Calculated properties

Experimentally, Co2B (I4/mcm) has a saturation moment per atom of 0.5222 μB (single crystal, easy-axis spontaneous magnetization from Arrott-Belov plots). Within DFT-PBE, Co2B (I4/mcm) is found to have a net moment of 0.70 μB per atom.

Within DFT (LDA), a sheet of HfZrVSe6 is found to have a net moment of 0.13 μB per atom.

A sheet of ZrVS4 was studied in HSEsol, where its net moment equals 0.17 μB per atom.

Within DFT-PBE, the VAu4(110) surface (I4/m) (13.8 Å film) is found to have a net moment of 0.48 μB per atom.

Within RPBE, PtPdCo2 (Pmmm) is found to have a net moment of 1.14 μB per atom.

the FeCoSi2(100) surface (P2_1) (4.4 Å film) was studied in DFT-PBE, where its net moment equals 0.50 μB per atom.

Hf2CoNi2PtSi4 (Cm) was studied in DFT-r2SCAN, where its net moment equals 0.17 μB per atom.

Within r2SCAN+rVV10, Ta3Fe (Fm-3m) is found to have a net moment of 0.34 μB per atom.

The (110) surface of CsKMnH6 (F-43m) (6.0 Å film) was studied in DFT-PBE, where its net moment equals 0.33 μB per atom.

MoCrSiGe (P21) was studied in DFT-PBEsol, where its net moment equals 0.36 μB per atom.

Experiment gives CoPt (tetragonal, P4/mmm) a saturation moment per atom of 1.18 μB (low temperature). Within DFT (LDA), L11 CoPt is found to have a net moment of 1.03 μB per atom.

Within PBE+D3(BJ), a sheet of CdCl2-type NiCl2 (R-3m) (2 layers) is found to have a net moment of 0.67 μB per atom.